crystal	space group	functional	result	observed
ScInN2	P3m1	PET-OMat-S (machine-learned potential)	shear modulus (Hill average) 50.54 GPa; Young's modulus (Hill average) 134.0 GPa; elastic constant C11 212.3 GPa; elastic constant C12 105.3 GPa; elastic constant C13 90.85 GPa; elastic constant C33 166.9 GPa	-
c-hafnium oxide	-	DFT-PBE	shear modulus (Hill average) 121.5 GPa; Young's modulus (Hill average) 314.4 GPa; elastic constant C11 585.5 GPa; elastic constant C12 89.35 GPa; elastic constant C44 71.98 GPa	HfO2 (P21/c): shear modulus = 109.2 GPa (powder, sonic resonance at room temperature); HfO2 (monoclinic, P21/c): Young's modulus = 240 GPa (298 K)
Hf6C5	No. 12	PET-OMat-S (machine-learned potential)	shear modulus (Hill average) 150.6 GPa; Young's modulus (Hill average) 362.8 GPa; Poisson's ratio (Hill average) 0.204; longitudinal speed of sound in a polycrystal 5.704 km/s; transverse speed of sound in a polycrystal 3.478 km/s; elastic Debye temperature 477.9 K	-
Mg3Si2GeN6	No. 157	MACE-MPA-0 (machine-learned potential)	shear modulus (Hill average) 44.90 GPa; Young's modulus (Hill average) 120.7 GPa; elastic constant C11 209.9 GPa; elastic constant C12 80.40 GPa; elastic constant C13 71.21 GPa; elastic constant C33 301.4 GPa	-
CdZn4Te5	R3m	Stillinger-Weber (force field)	shear modulus (Hill average) 20.39 GPa; Young's modulus (Hill average) 53.88 GPa; elastic constant C11 83.05 GPa; elastic constant C12 37.82 GPa; elastic constant C13 33.38 GPa; elastic constant C33 77.47 GPa	-
Ba3SnTi2O9	No. 35	SevenNet-0+D3(BJ) (machine-learned potential)	shear modulus (Hill average) 83.92 GPa; Young's modulus (Hill average) 207.1 GPa	-
BaSc2TiO6	Imm2	rigid-ion Morse (force field)	shear modulus (Hill average) 60.87 GPa; Young's modulus (Hill average) 159.0 GPa; Poisson's ratio (Hill average) 0.306; longitudinal speed of sound in a polycrystal 6.744 km/s; transverse speed of sound in a polycrystal 3.564 km/s; elastic Debye temperature 506.3 K	-
Mg5Se2Te3	No. 119	PET-OMAD-S+D3(BJ) (machine-learned potential)	shear modulus (Hill average) 10.73 GPa; Young's modulus (Hill average) 29.70 GPa; elastic constant C11 61.31 GPa; elastic constant C12 29.14 GPa; elastic constant C13 38.33 GPa; elastic constant C33 51.03 GPa	-
RbThCuS3	No. 63	SevenNet-0 (machine-learned potential)	shear modulus (Hill average) 11.95 GPa; Young's modulus (Hill average) 31.43 GPa; Poisson's ratio (Hill average) 0.315; longitudinal speed of sound in a polycrystal 2.992 km/s; transverse speed of sound in a polycrystal 1.555 km/s; elastic Debye temperature 173.3 K	-
CaPbTi2O6	No. 25	DFT-PBE	shear modulus (Hill average) 40.03 GPa; Young's modulus (Hill average) 101.2 GPa; Poisson's ratio (Hill average) 0.264; longitudinal speed of sound in a polycrystal 4.819 km/s; transverse speed of sound in a polycrystal 2.730 km/s	-
Cs2AgYCl6	No. 225	SevenNet-l3i5 (machine-learned potential)	shear modulus (Hill average) 6.85 GPa; Young's modulus (Hill average) 18.65 GPa; elastic constant C11 31.43 GPa; elastic constant C12 18.02 GPa; elastic constant C44 6.94 GPa; Poisson's ratio (Hill average) 0.362	-
AgCuIn	No. 74	MACE-MPA-0 (machine-learned potential)	shear modulus (Hill average) 20.79 GPa; Young's modulus (Hill average) 56.98 GPa	-
GdCuAl	No. 194	PET-OMat-S (machine-learned potential)	shear modulus (Hill average) 31.73 GPa; Young's modulus (Hill average) 82.41 GPa; Poisson's ratio (Hill average) 0.299; longitudinal speed of sound in a polycrystal 4.047 km/s; transverse speed of sound in a polycrystal 2.168 km/s; elastic Debye temperature 264.2 K	-
Na2GaAlO4	No. 7	SevenNet-0 (machine-learned potential)	shear modulus (Hill average) 36.25 GPa; Young's modulus (Hill average) 93.61 GPa	-
Al5GaN4As2	No. 157	SevenNet-0 (machine-learned potential)	shear modulus (Hill average) 35.58 GPa; Young's modulus (Hill average) 95.00 GPa; elastic constant C11 146.6 GPa; elastic constant C12 81.00 GPa; elastic constant C13 67.85 GPa; elastic constant C33 138.9 GPa	-
CuSbS2 (copper antimony disulfide)	No. 166	PET-OMAD-S (machine-learned potential)	shear modulus (Hill average) 21.96 GPa; Young's modulus (Hill average) 60.70 GPa; elastic constant C11 110.2 GPa; elastic constant C12 72.24 GPa; elastic constant C13 71.41 GPa; elastic constant C33 121.7 GPa	-
BaPbSn2O6	No. 25	SevenNet-l3i5 (machine-learned potential)	shear modulus (Hill average) 77.18 GPa; Young's modulus (Hill average) 191.9 GPa; Poisson's ratio (Hill average) 0.243; longitudinal speed of sound in a polycrystal 5.418 km/s; transverse speed of sound in a polycrystal 3.155 km/s; elastic Debye temperature 427.1 K	-
RuRh2Ni	No. 156	MACE-MPA-0 (machine-learned potential)	shear modulus (Hill average) 120.3 GPa; Young's modulus (Hill average) 312.7 GPa; elastic constant C11 465.9 GPa; elastic constant C12 197.2 GPa; elastic constant C13 155.6 GPa; elastic constant C33 404.6 GPa	-
Rh3Si2Se2	R-3m	SevenNet-l3i5 (machine-learned potential)	shear modulus (Hill average) 52.43 GPa; Young's modulus (Hill average) 137.2 GPa; elastic constant C11 161.2 GPa; elastic constant C12 66.34 GPa; elastic constant C13 68.87 GPa; elastic constant C33 434.4 GPa	-
MoAg	No. 11	PET-OMat-S (machine-learned potential)	shear modulus (Hill average) 54.16 GPa; Young's modulus (Hill average) 144.4 GPa; Poisson's ratio (Hill average) 0.333; longitudinal speed of sound in a polycrystal 4.630 km/s; transverse speed of sound in a polycrystal 2.315 km/s; elastic Debye temperature 302.2 K	-
AlAs (aluminum arsenide)	-	DFT (r2SCAN)	shear modulus (Hill average) 44.59 GPa; Young's modulus (Hill average) 112.0 GPa; energy relative to the Pa-3 structure -179.5 meV/atom; Poisson's ratio (Hill average) 0.256; Vickers hardness (empirical estimate) 6.733 GPa	shear modulus = 44 GPa, Young's modulus = 116 GPa, Poisson's ratio = 0.3 (zincblende), Vickers hardness = 5 GPa (zincblende)
Fe6MnPt	No. 123	PET-OMat-S (machine-learned potential)	shear modulus (Hill average) 68.21 GPa; Young's modulus (Hill average) 178.7 GPa; elastic constant C11 263.4 GPa; elastic constant C12 66.98 GPa; elastic constant C13 135.3 GPa; elastic constant C33 206.8 GPa	-
Cu	Fm-3m	EAM (force field)	shear modulus (Hill average) 47.95 GPa; Young's modulus (Hill average) 128.9 GPa; elastic constant C11 170.0 GPa; elastic constant C12 121.8 GPa; elastic constant C44 75.80 GPa; Poisson's ratio (Hill average) 0.344	shear modulus = 48 GPa (polycrystal, 293 K), Young's modulus = 120 GPa (fcc), C11 = 168 GPa (fcc, single crystal, 298 K), C12 = 121 GPa (fcc, single crystal, 298 K), C44 = 74.64 GPa (fcc, 300 K, electromagnetic acoustic resonance), Poisson's ratio = 0.35 (298 K)
dhcp aluminum	-	EAM (force field)	shear modulus (Hill average) 25.16 GPa; Young's modulus (Hill average) 67.61 GPa; elastic constant C11 119.3 GPa; elastic constant C12 58.50 GPa; elastic constant C13 51.52 GPa; elastic constant C33 93.07 GPa	Al (fcc, Fm-3m): shear modulus = 26.5 GPa (polycrystal), Young's modulus = 70 GPa